{"formula": "monoclinic Ho4OsBr4", "sg": "C2/c", "xc": "DFT (PBE)", "mean atomic volume [Å³ per atom]": 29.0}
{"formula": "simmonsite Na2LiAlF6", "xc": "DD-RSH-CAM", "computed excess of the smallest direct bandgap over the fundamental bandgap at the DD-RSH-CAM level [eV]": 0.00}
{"formula": "hexagonal Ta2NbN3", "sg": "P-62m", "xc": "r2SCAN meta-GGA", "magnetic moment per atom [Bohr magnetons per atom]": 0.00}
{"formula": "monoclinic CrPSe3", "sg": "C2/m", "xc": "DFT (PBE)", "enthalpy of formation [eV atom⁻¹]": -0.27}
{"formula": "full-Heusler Sr2AuBi", "case": "no spin", "xc": "r²SCAN+rVV10", "computed VBM–CBM gap [eV]": 0.62}
{"formula": "rhombohedral Gd4Ni3Ru3Ga2", "sg": "R-3m", "xc": "r2SCAN meta-GGA", "mean atomic volume [Å³ per atom]": 17.2}
{"formula": "cubic K2TeBr6", "expt.": "volume 34.47 Å³/atom (diffraction)", "xc": "r²SCAN+rVV10", "mean atomic volume [Å³ per atom]": 33.3}
{"formula": "cubic ThBi", "sg": "Pm-3m", "xc": "DFT (PBE)", "magnetic moment per atom [Bohr magnetons per atom]": 0.00}
{"formula": "orthorhombic CaIr5B4", "sg": "Fmm2", "xc": "DFT (PBE)", "enthalpy of formation [eV atom⁻¹]": -0.31}
{"formula": "cubic Mn3CdN", "sg": "Pm-3m", "xc": "r2SCAN meta-GGA", "mean atomic volume [Å³ per atom]": 13.3}
{"formula": "hexagonal KMnCl3", "sg": "P63/mmc", "expt.": "KMnCl3 (orthorhombic, Pnma): ordered moment 3.78 μB (for Mn, 1.4 K)", "xc": "r²SCAN+U+rVV10", "maximum local magnetic moment [μ_B]": 4.45, "magnetic polarization J [T]": 0.00, "energy of the lowest non-ferromagnetic order relative to the ferromagnetic state [meV per magnetic atom]": -35}
{"formula": "tetragonal Cs3TlF4", "sg": "I4/mmm", "xc": "r²SCAN+rVV10", "mean atomic volume [Å³ per atom]": 25.0}
{"formula": "MoP2O7", "sg": "P21", "xc": "r²SCAN+U", "maximum spin polarization of the current over all directions [%]": 0.0, "largest altermagnetic splitting between spin-up and spin-down bands [eV]": 0.00, "average altermagnetic (AM) splitting of opposite-spin bands [eV]": 0.000, "E(lowest non-altermagnetic order) − E(lowest altermagnetic order) [meV per magnetic atom]": -2.3}
{"formula": "orthorhombic Pb(OH)2", "sg": "Fdd2", "expt.": "Pb(OH)2 (phase not stated): density 5.69 g/cm³", "xc": "r²SCAN+rVV10", "density [g/cm3]": 6.39, "energy relative to the most stable decomposition products [meV per atom]": 37, "crystal binding energy relative to isolated atoms [eV atom⁻¹]": 3.81}
{"formula": "K2NiF4-type Cs2CdCl4", "sg": "I4/mmm", "expt.": "volume 33.36 Å³/atom (diffraction)", "xc": "r2SCAN meta-GGA", "mean atomic volume [Å³ per atom]": 34.0}
{"formula": "cubic Mo7Mn", "sg": "Im-3m", "xc": "r2SCAN meta-GGA", "mean atomic volume [Å³ per atom]": 15.3}